We ran HSE03 on a two-dimensional structure of SnO2 and found that its theoretical band gap is 3.8 eV.

When Ga2Al2Sb3As in C2, No. 5 is calculated with PBE+D3, the theoretical band gap is 0.3 eV.

When stishovite (SiO2) is calculated with WC, the theoretical band gap is 5.2 eV. Experiment gives SiO2 (P42/mnm) an optical gap of 8.75 eV (single crystal, 290 K, optical absorption threshold).

We ran DFT (LDA) on Mo2SSe2Te in P3m1, No. 156 ((0001) plane strained biaxially by +1%) and found that its theoretical band gap is 0.3 eV.

We ran rev-vdW-DF2 on a two-dimensional structure of ZnSiS3 and found that its theoretical band gap is 0.0 eV.

We ran DFT (LDA) on HfZrO4 in P-3m1 (+6.75% shear strain between [1-100] and [11-20]) and found that its theoretical band gap is 3.9 eV.

We ran vdW-DF-C09 on Cu7Co in Pmmm, No. 47 (using the Fe7Co cell parameters) and found that its theoretical band gap is 0.0 eV.

When monoclinic Na2CO3 is calculated with revPBE, the theoretical band gap is 4.5 eV.

When In2PAs in P-4m2, No. 115 is calculated with hybrid DFT (HSE06), the theoretical band gap is 0.7 eV.

We ran DFT-PBEsol on a two-dimensional structure of HgGaSSe (+2% in-plane biaxial strain) and found that its theoretical band gap is 0.0 eV.

When wurtzite GaP in P63mc is calculated with DFT-PBE, the theoretical band gap is 1.4 eV. In the lab, GaP (P63mc) shows a band gap of 2.19 eV (nanostructure, film, 10 K, photoluminescence excitation).

We ran HSEsol on KLaTiO4 in I4mm, No. 107 and found that its theoretical band gap is 3.4 eV. Measurements on KLaTiO4 (P4/nmm) find a band gap of 4.09 eV (powder).

When Pd3Sn in Pmmn, No. 59 is calculated with revPBE, the theoretical band gap is 0.0 eV.

We ran PBE0@PBE on Cd4SeTe3 in P3m1, No. 156 ((0001) plane strained biaxially by +2%) and found that its theoretical band gap is 1.7 eV.

When Pb2HfTiO6 in R3m, No. 160 ((11-20) plane strained biaxially by +1.5%) is calculated with r²SCANh, the theoretical band gap is 3.8 eV.

We ran DFT (LDA) on Co3Ni4Ge4 in P3m1, No. 156 ((11-20) plane strained biaxially by +1%) and found that its theoretical band gap is 0.0 eV.

We ran DFT-PBE on HgSnSTe in P4/mmm, No. 123 (at 4 GPa) and found that its theoretical band gap is 0.0 eV.

When AlB2-type HfB2 (uniaxially strained by -1.6% along [0001]) is calculated with DFT (LDA), the theoretical band gap is 0.0 eV. Experiment gives unstrained HfB2 (P6/mmm) a band gap of 0 eV (a metal, no gap).

We ran TPSS on Al2AsSb in P4/mmm, No. 123 (at 4 GPa) and found that its theoretical band gap is 0.0 eV.

We ran HSE03 on Cs2PbGeBr6 in P4/mmm, No. 123 and found that its theoretical band gap is 1.5 eV.

We ran DFT-PBEsol on LiPOS in P3m1, No. 156 (using the LiVOS cell parameters) and found that its theoretical band gap is 0.2 eV.

When BaH2 in P63/mmc is calculated with DFT (r2SCAN), the theoretical band gap is 2.2 eV.

When cubic KNbO3 ((001) plane strained biaxially by +0.75%) is calculated with DFT-PBEsol, the theoretical band gap is 1.5 eV.

We ran HSE06@PBE on NaMg4LaBi4 in P2/m, No. 10 and found that its theoretical band gap is 0.8 eV.

When MgZnO2 in R-3m, No. 166 ((0001) plane strained biaxially by -1.6%) is calculated with DFT (LDA), the theoretical band gap is 2.7 eV. When Mg0.5Zn0.5O (alloy) is measured, the band gap is 4.5 eV (film, metastable solid solution).

When PtNiSi in F-43m, No. 216 (at 5 GPa) is calculated with WC, the theoretical band gap is 0.0 eV. Experimentally, PtNiSi (P-62m) at ambient pressure has a band gap of 0 eV (metallic, no gap).

When MgZnTe2 in P-4m2, No. 115 is calculated with r²SCAN0, the theoretical band gap is 3.5 eV.

When Mo2GeSi3 in Aem2 is calculated with DFT (r2SCAN), the theoretical band gap is 0.0 eV.

We ran DFT-PBEsol on GeSn3Si2N8 in C2, No. 5 ((001) plane strained biaxially by +0.75%) and found that its theoretical band gap is 1.0 eV.

We ran DFT (LDA) on GeSi2N4 in P2_1/m, No. 11 and found that its theoretical band gap is 3.5 eV.

When Al7P3As4 in C2, No. 5 ((001) plane strained biaxially by +2%) is calculated with HSE06@PBE, the theoretical band gap is 2.0 eV.

We ran DFT-PBEsol on a two-dimensional structure of In2TeSe (uniaxial strain of +1% in the sheet plane, transverse to the shortest primitive vector) and found that its theoretical band gap is 1.1 eV.